Calculated properties

formula; symmetry; case; theory; average volume per atom [Å^3/atom]; expt.
zincblende HgTe; -; at 8 GPa; PBEsol+D3(BJ); 29.4; HgTe (F-43m) at ambient pressure: volume = 33.70 Å³/atom (diffraction)
MgAl2O4 spinel; -; -4.5% biaxial strain in the (001) plane; DFT-PBEsol; 9.1; unstrained MgAl2O4 (Fd-3m): volume = 9.45 Å³/atom (diffraction)
NaYSe2; R-3m; -; DFT-PBEsol; 24.9; -
stishovite (SiO2); P42/mnm; +2% uniaxial strain along [110]; non-SCC DFTB (tight binding); 7.6; unstrained SiO2 (P42/mnm): volume = 7.75 Å³/atom (diffraction)
NaN3; R-3m; -; DFT (LDA); 13.3; -
Cu; Fm-3m; at 6 GPa; DFT-PBE; 11.6; Cu (Fm-3m) at ambient pressure: volume = 11.83 Å³/atom (diffraction)
half-Heusler ZrNiSn; -; -; PET-MAD-S 1.6 (machine-learned potential); 19.0; volume = 18.91 Å³/atom (diffraction)
rocksalt CdO; -; +1.5% biaxial strain in the (111) plane; SevenNet-0 (machine-learned potential); 13.9; unstrained CdO (Fm-3m): volume = 12.95 Å³/atom (diffraction)